First-principles data

| formula | symmetry | case | theory | remark | result | experiment |
|---|---|---|---|---|---|---|
| TlAgZn2As2Se4S2 | I222 | (110) surface | r²SCAN | may be polar | surface energy γ 0.41 J/m2 | - |
| tetragonal Hf6 Ni5 Sb8 | I-4, no. 82 | - | HSE | - | calculated E$_{gap}$ 0.24 eV | - |
| monoclinic Cd2 O8 Te3 | C2, no. 5 | - | r²SCAN | - | bulk modulus K 31 GPa | - |
| Mg4NiO5 | P63/mmc | - | r2SCAN+U | the magnetic order is undecided | maximum local magnetic moment 1.69 μB; magnetisation μ$_{0M}$ 0.25 T; FM stabilisation energy against the most favourable competing order 0.0 meV per magnetic atom | - |
| trigonal Ga1 Ge1 Se1 | P-3m1, no. 164 | - | QSGW | - | calculated E$_{gap}$ 1.59 eV | - |
| (11-21) trigonal Ni1 Rh2 Y3 surface | P-3m1, no. 164 | spin-restricted | r²SCAN | - | work function 2.97 eV | - |
| monoclinic Ga2 Ge2 O7 | P2/m, no. 10 | - | r²SCAN | - | formation enthalpy -1.93 eV atom⁻¹ | - |
| orthorhombic ordered W$_{0.5}$Mo$_{0.5}$AlB | Amm2, no. 38 | - | r²SCAN | - | net spin moment 0.00 μB per atom | - |
| BeAl2Se4 | Pmn21 | - | r2SCAN+rVV10 | - | volume 22.3 Å^3/atom | - |
| monoclinic C3 U2 V2 | C2/m, no. 12 | - | r²SCAN | - | spectral width of the hyperbolic region 0.00 eV; C* value in CIELAB colour space 4; L* 77; a* (CIE 1976 L*a*b*) 1; b* color value (+ yellow, − blue) 4; lowest plasma energy E$_p$ over electric-field directions 1.76 eV | - |
| trigonal Al1 Se3 Si1 | P-31m, no. 162 | - | r2SCAN+rVV10 | - | bulk modulus K 37 GPa | - |
| VW | Pm-3m | (210) surface | r²SCAN | - | surface energy γ 3.43 J/m2 | - |
| ScMo2C2H | P-3m1 | - | r²SCAN | - | formation enthalpy -0.42 eV atom⁻¹ | - |
| K2BaHgSb2 | Pmc21 | - | PBE0 | - | calculated E$_{gap}$ 0.69 eV | - |
| tetragonal Co2 Fe1 Si6 | I4/mmm, no. 139 | - | r²SCAN | - | mass per unit volume 4.99 g/cm³; signed distance to the hull of all other phases (positive above) 71 meV atom⁻¹; E$_{coh}$ 4.97 eV atom⁻¹; density of states at the Fermi level 0.42 per eV per atom | - |
| thortveitite (Sc2Si2O7) | C2/m | - | r²SCAN | - | shear modulus μ 78 GPa; Young's modulus 204 GPa | Young's modulus 229 GPa (beta (type C), ceramic, 300 K, nanoindentation) |
| In4SeS3 | Pm | - | r2SCAN+rVV10 | - | mass per unit volume 5.37 g/cm³; signed distance to the hull of all other phases (positive above) 9 meV atom⁻¹; E$_{coh}$ 3.48 eV atom⁻¹ | - |
| In5SnSb3Te | P1 | - | r2SCAN+rVV10 | - | formation enthalpy -0.20 eV atom⁻¹ | - |
| (10-10) hexagonal Ac1 K1 S2 surface | P6$_3$/mmc, no. 194 | - | r2SCAN+rVV10 | - | surface energy γ 0.61 J/m2 | - |
| Cu2BeGeS4 | I-4 | - | r²SCAN | - | volume 17.1 Å^3/atom | - |
| monoclinic Al1 Se3 Tl1 | Cc, no. 9 | - | r2SCAN+rVV10 | - | mass per unit volume 5.64 g/cm³; signed distance to the hull of all other phases (positive above) 100 meV atom⁻¹; E$_{coh}$ 3.44 eV atom⁻¹ | - |
| (1 1 4) orthorhombic As4 Ba3 Pt4 surface | Immm, no. 71 | - | r²SCAN | - | surface energy γ 0.67 J/m2 | - |
| tetragonal Tc2 Y1 | P4$_1$2$_1$2, no. 92 | - | r²SCAN | - | calculated E$_{gap}$ 0.00 eV | - |
| trigonal Ba1 O6 Te1 Zr1 | P312, no. 149 | - | PBE0 | without LO-TO splitting | highest-frequency Γ mode without LO–TO splitting 710 1/cm | - |
| antiperovskite Mn3HgN | Pm-3m | - | r²SCAN | - | formation enthalpy -0.33 eV atom⁻¹ | - |
| (1 1 0) orthorhombic B4 Sc1 Ta1 surface | Pbam, no. 55 | - | r²SCAN | - | work function 4.29 eV | - |
| monoclinic ordered RuGe$_{0.5}$Si$_{0.5}$ | P2$_1$, no. 4 | temperature: 600, bands: hse06, doping: 19 | Boltzmann transport at a constant relaxation time (r2SCAN's bands fitted to HSE06's, with spin-orbit coupling) | - | thermoelectric power from the band structure alone for 10¹⁹ electrons/cm³ at 600 K -432 μV K⁻¹; electron inertial (conductivity) effective mass at 600 K for n = 10¹⁹ cm⁻³ 1.90 m₀; n-type complexity factor N$_v$*K* at 600 K and n = 10¹⁹ cm⁻³ 5.9; (S²σ)_max for electron doping (CRTA, τ = 10 fs, T = 600 K) 73.3 μW/(cm K²); doping-optimised n-type power factor along the most favourable axis at 600 K for a 10 fs scattering time 76.8 μW/(cm K²); n-type power factor anisotropy at 600 K (best-axis peak over worst-axis value at the same doping) 1.1 | - |
| tetragonal Ca1 Ir1 La1 Sr2 | P4/mmm, no. 123 | - | r²SCAN | - | volume 40.3 Å^3/atom | - |
| orthorhombic O12 Sc2 Sn3 Te1 | Cmm2, no. 35 | - | r²SCAN | - | shear modulus μ 95 GPa; Young's modulus 246 GPa | - |
| trigonal Ge2 S3 Sb2 Te2 | P-3m1, no. 164 | - | HSE06+D3 | - | volume 23.6 Å^3/atom | - |
| BaSnGePN5 | P212121 | wavelength: 248, thickness: 2000, diameter: 50, bias: 3, gap: HSE06, bands: semilocal | AMSET (on r2SCAN's bands) | - | electron mobility (μ$_e$) in the PD 75.3 cm²/Vs; hole mobility in the photodiode 5.6 cm²/Vs | - |
| hexagonal Al1 N1 | P6$_3$mc, no. 186 | - | r2SCAN, of the electrons alone, at long wavelengths | - | n 1.911; n$_{max}$ − n$_{min}$ 0.151 | Al1 N1 (wurtzite, P63mc): refractive index 2.1 (at 555 nm, 300 K) |